First-principles data

## AlCNi3 (space group Pm-3m)
DFT (r2SCAN) results
mean atomic volume: 10.5 Å3/atom

## monoclinic GaAl2P3 (space group #9), +3% biaxial strain in the (001) plane, other dimensions held
r2SCAN+D3(BJ) results
calculated energy band gap: 1.85 eV

## tetragonal WZrSe5 (space group #107), at 3 GPa
GFN1-xTB (tight binding) results
D(E) averaged from about 0.2 eV below to about 0.2 eV above E_F: 0.411 states/eV per atom

## NiAs-type BaO (space group #194), -1% biaxial strain in the (0001) plane
MACE-MPA-0 (machine-learned potential) results
E(ε) − E(0): 2.059 meV atom⁻¹
mean biaxial stress (tension positive): -1.536 GPa

## trigonal Mg2SSe (space group #156)
vdW-DF-C09 results
calculated energy band gap: 2.64 eV

## 4H-Ag (space group #194), started as P63/mmc
EAM (force field) results
mean atomic volume: 17.2 Å3/atom
measured: volume = 18.04 Å³/atom (diffraction)

## HfTaNb4N6 (space group Pm)
DFT-PBEsol results
remark: doubtful: it relaxed to a cell whose proportions differ from the given one's by over 8%
D(E) averaged from about 0.4 eV below to about 0.4 eV above E_F: 0.278 states/eV per atom

## tetragonal NbScO4 (space group #115)
DFT-PBEsol results
hole conductivity effective mass (directional harmonic mean): 1.274 mₑ

## body-centered cubic Au
vdW-DF-cx results
D(E) averaged from about 0.2 eV below to about 0.2 eV above E_F: 0.283 states/eV per atom
Fermi-surface average of v_F: 14.04 10⁵ m/s

## BiSbS3, sheet
DFT-PBE results
remark: doubtful
ionisation energy: 6.03 eV

## trigonal GaTaSi (space group #153)
PET-OMat-S (machine-learned potential) results
formation energy per atom: -0.26 eV per atom

## cubic Ta (space group #229), +1.5% biaxial strain in the (110) plane
DFT (r2SCAN) results
mean atomic volume: 18.3 Å3/atom
measured: unstrained Ta (Im-3m): volume = 18.06 Å³/atom (diffraction)

## trigonal AlGa2P3 (space group #156)
DFT (LDA) results
calculated energy band gap: 1.51 eV

## trigonal ZnCdMgSe3 (space group #156), on the lattice of MgCdZnS3
PBE+D3(BJ) results
hole conductivity effective mass (directional harmonic mean): 0.324 mₑ

## monoclinic Cu2PtAl (space group #10)
EAM (force field) results
remark: doubtful: it relaxed to a cell whose proportions differ from the given one's by over 8%
mean atomic volume: 13.1 Å3/atom

## tetragonal GaInAg2Se4 (space group #82), +1.2% biaxial strain in the (110) plane
DFT-PBEsol results
length of lattice vector c: 11.66 Å
density: 5.687 g cm⁻³
mean nearest-neighbour distance: 2.508 Å
shortest Ga–neighbor distance in the first coordination shell: 2.444 Å
largest Ga–ligand distance in the first coordination shell: 2.451 Å
strain along the (110) plane normal: -1.198 %

## orthorhombic Cd2SbNbAs4 (space group #25)
DFT-PBEsol results
formation energy per atom: 0.11 eV per atom

## monoclinic WHfIn2O7 (space group #8)
DFT-PBEsol results
calculated energy band gap: 0.00 eV

## hexagonal GeSiC2 (space group #187)
DFT (LDA) results
mean atomic volume: 14.7 Å3/atom

## sellaite (MgF2), -4.5% uniaxial strain along [100]
PBE+D3 results
E(ε) − E(0): 5.296 meV atom⁻¹
uniaxial stress (tension positive): -2.997 GPa

## rhombohedral Ga5P3As2 (space group #160), +1% uniaxial strain along [0001], other dimensions held
GFN1-xTB (tight binding) results
E(ε) − E(0): 0.873 meV atom⁻¹
uniaxial stress (tension positive): 1.203 GPa

## tetragonal Pb2SeS (space group #115)
DFT (r2SCAN) results
mean atomic volume: 38.0 Å3/atom

## sederholmite (NiSe)
PET-MAD-S 1.6 (machine-learned potential) results
mean atomic volume: 15.1 Å3/atom
measured: volume = 15.55 Å³/atom (diffraction)

## BaPbSn2O6 (space group P4/mmm), +1% uniaxial strain along [001], other dimensions held
DFT (r2SCAN) results
mean nearest-neighbour distance: 2.228 Å
shortest O–neighbor distance in the first coordination shell: 2.052 Å
largest O–ligand distance in the first coordination shell: 2.094 Å

## GdScO3 (space group Pnma)
DFT-PBE results
largest Gd–ligand distance in the first coordination shell: 2.897 Å

## BaTi2SnS6 (space group P4/mmm)
PET-OMAD-S (machine-learned potential) results
min. optical phonon freq. at Γ (imag. as negative): -131.3 cm-1

## hexagonal AlGaIn2S6 (space group #187)
DFT-PBE results
hole conductivity effective mass (directional harmonic mean): 0.886 mₑ

## zinc blende AlAs (space group #216), +1.6% biaxial strain in the (110) plane
CHGNet 0.3.0 (machine-learned potential) results
E(ε) − E(0): 1.660 meV atom⁻¹
mean biaxial stress (tension positive): 0.801 GPa

## NbZrV2Si4 (space group Pmm2)
DFT (r2SCAN) results
mean atomic volume: 15.1 Å3/atom

## trigonal Al2GaInN4 (space group #156)
PET-MAD-S 1.6 (machine-learned potential) results
mean atomic volume: 11.9 Å3/atom

## cubic Mg2Si (space group #225)
SevenNet-0 (machine-learned potential) results
mean atomic volume: 21.5 Å3/atom
measured: volume = 21.22 Å³/atom (diffraction)

## rhombohedral RbGeI3 (space group R3m)
DFT-PBEsol results
remark: doubtful: the k-mesh, or the interpolation on it, may be too coarse
mean nearest-neighbour distance: 3.096 Å
shortest I–neighbor distance in the first coordination shell: 2.851 Å
largest I–ligand distance in the first coordination shell: 2.966 Å